Computed values

At the PET-OMat-S (machine-learned potential) level, titanium monocarbide (space group P63mc, #186) shows an atomic volume of 11 Å³/atom. Experiment gives TiC (Fm-3m) a volume of 10.13 Å³/atom (diffraction).
At the DFT (PBEsol) level, body-centered cubic tantalum metal (at 8 GPa) shows an atomic volume of 17 Å³/atom. When Ta (Im-3m) at ambient pressure is measured, the volume is 18.06 Å³/atom (diffraction).
According to GFN1-xTB (tight binding), Al6P5As (space group P-4m2) has an atomic volume of 21 Å³/atom.
According to DFT (PBE), Ge2In2STe4 (space group Cm) has an atomic volume of 29 Å³/atom.
According to DFT-LDA, wurtzite BAs (space group P63mc) has an atomic volume of 13 Å³/atom. In experiments on BAs (F-43m), the volume is 13.63 Å³/atom (diffraction).
According to r2SCAN meta-GGA, In2AsSb (space group Pmn21) has an atomic volume of 32 Å³/atom.
At the CHGNet 0.3.0 (machine-learned potential) level, Ba2PbTiO6 (space group P4/mmm) (at 8 GPa) shows an atomic volume of 14 Å³/atom.
At the DFT (PBEsol) level, Sc2TaNbO8 (space group P2) (+1.2% uniaxial strain along [100]) shows an atomic volume of 12 Å³/atom.
At the PET-OMat-S (machine-learned potential) level, ilmenite TiFeO3 (space group R-3) (+2% biaxial strain in the (0001) plane) shows an atomic volume of 11 Å³/atom. As measured, unstrained TiFeO3 (R-3) has a volume of 10.53 Å³/atom (diffraction).
According to DFT (PBE), the hafnium molybdenum cobalt silicide HfMoCo2Si2 (space group Pmc21, #26) has an atomic volume of 13 Å³/atom.
According to GFN1-xTB (tight binding), PbSi5N8 (space group R-3m, #166) ((0001) biaxial strain, ε = +4.5%) has an atomic volume of 10 Å³/atom.
At the SevenNet-0 (machine-learned potential) level, the indium scandium oxide InScO3 (space group R32, #155) shows an atomic volume of 13 Å³/atom.
At the DFT (PBEsol) level, the indium aluminum phosphide In3AlP4 (space group I212121, #24) shows an atomic volume of 24 Å³/atom.
At the r2SCAN meta-GGA level, HInO2 (space group Pmn21) shows an atomic volume of 10 Å³/atom. In the lab, HInO2 (Pmn21) shows a volume of 9.80 Å³/atom (diffraction).
At the SCAN level, the Rh-Co-Ag compound RhCo2Ag (space group P3m1, #156) shows an atomic volume of 13 Å³/atom.
At the SCAN level, β-germanium monotelluride shows an atomic volume of 26 Å³/atom. As measured, it has a volume of 27.16 Å³/atom (diffraction).